DFT results

formula, space group, case, method, remark, result, experiment
wolframite-type MgMoO4, -, "Hf_Mo center, 1 of 4 replaced", LDA+U, -, net magnetic moment of the simulation cell (spin only) 1.999 μB; largest local magnetic moment (spin contribution) 0.475 μB, -
RbAu2PSe4, "I222, no. 23", "(010) surface, slab thickness = 12.0 Å", GGA-PBEsol, -, EA 3.7 eV, -
Heusler FeCo2Ge, "Fm-3m, no. 225", "Zn_Co center, 1 of 16 replaced", GGA-PBEsol, doubtful, spin polarisation in the vicinity of the Fermi level -64.79 %, -
intermetallic Co3Zn, "R-3m, no. 166", "(10-10) surface, slab thickness = 4.3 Å", HSEsol, -, D(E) averaged from about 0.2 eV below to about 0.2 eV above E_F 0.227 states/eV per atom; spin polarisation in the vicinity of the Fermi level 0.44 %; largest local magnetic moment (spin contribution) 2.114 μB, -
intermetallic Co3CuAl4, "P4/mmm, no. 123", -, r2SCAN+SOC, -, D(E) averaged from about 0.4 eV below to about 0.4 eV above E_F 0.379 states/eV per atom, -
Zr4Nb2C3N3, "C2/m, no. 12", "Hf_Zr center, 1 of 12 replaced", HSE06 hybrid DFT, doubtful: it includes the strain energy of another functional's geometry, substitutional energy 0.0 eV, -
Ba2CoAgN (barium cobalt silver nitride), "P4/mmm, no. 123", "v_Co[0] center, 30 atoms per supercell, pure elements as reference", MACE-MPA-0 (machine-learned potential), -, formation energy 0.9 eV, -
MnRh, Pm-3m, "neutral Mn vacancy, 32-atom cell, Mn-rich", DFT-LDA, doubtful: it includes the strain energy of another functional's geometry, formation energy 1.6 eV, -
intermetallic YNi4GaAl2, "R-3m, no. 166", -, GGA-PBEsol, -, average volume per atom 14 Å^3/atom, -
TiNbWAl5, P4/mmm, "Zn substituting for Al (next to 6 Al, 2 Nb, 2 Ti and 2 W), 1 in 20", rev-vdW-DF2, doubtful: it includes the strain energy of another functional's geometry, substitutional energy 0.2 eV, -
CsV2S2O, P4/mmm, -, GGA-PBEsol, -, D(E) averaged from about 0.4 eV below to about 0.4 eV above E_F 0.344 states/eV per atom; largest local magnetic moment (spin contribution) 1.321 μB, -
Ag4Si (silver silicide), "P-42_1c, no. 114", "(110) surface, slab thickness = 7.7 Å", GGA-PBEsol, doubtful, D(E) averaged from about 0.2 eV below to about 0.2 eV above E_F 0.256 states/eV per atom, -
intermetallic Sr2Au4InGa3, "P-4m2, no. 115", "v_Au[0] center (site 1 of 3), simulation box of 30 atoms", r2SCAN meta-GGA, -, mean outward displacement of first-shell atoms from the defect site -0.071 Å; maximum change in position of a host atom 0.163 Å, -
Mo2PtC, P-3m1, "(10-10) surface, 10.0 Å film", HSE06 hybrid DFT, -, D(E) averaged from about 0.2 eV below to about 0.2 eV above E_F 0.471 states/eV per atom, -
MoSeTe, -, "Bi substituting for Te in a sheet, 1 in 12", GGA-PBEsol, doubtful, net magnetic moment of the simulation cell (spin only) 0.500 μB; largest local magnetic moment (spin contribution) 0.087 μB, -
L12 PtAu3, "Pm-3m, no. 221", -, GGA-PBEsol, -, B_0 200 GPa, -
GaCl (gallium chloride), "C2/m, no. 12", "Ga_i[0] center, simulation box of 32 atoms", rVV10, -, maximum change in position of a host atom 0.398 Å, -
HgZnSeTe, Pmn21, "(010) surface, 8.7 Å film", r2SCAN meta-GGA, -, ⟨d_NN⟩ 2.573 Å; z_max − z_min of the slab's atomic positions 6.801 Å; shortest interatomic distance 2.530 Å, -
intermetallic Co2Pt3, "I4/mmm, no. 139", "Mn_Co center, 1 of 10 replaced", GGA-PBEsol, -, a-axis length 2.690 Å; c 18.63 Å; average of the 12 shortest interatomic distances from the doping site 2.662 Å; relative variation of the volume per atom 0.631 %, -
Zn3CdHgSeTe4, "Pm, no. 6", -, Stillinger-Weber (force field), -, average volume per atom 29 Å^3/atom, -
MgCd2Zn3S6 (magnesium cadmium zinc sulfide), "P31m, no. 157", -, GGA-PBEsol, -, total (electronic + ionic) dielectric constant 9, -
CdHg2Se2Te, "Cmc2_1, no. 36", -, GGA-PBEsol, -, average volume per atom 30 Å^3/atom, -
PrVO3 (praseodymium vanadium oxide), "Pm-3m, no. 221", -, MS-PBEl, doubtful, average volume per atom 12 Å^3/atom, volume = 11.77 Å³/atom (diffraction)
PbFe2HfO6, Pmn21, "(010) surface, 11.1 Å film", r2SCAN meta-GGA, not the ground state, largest local magnetic moment (spin contribution) 4.037 μB, -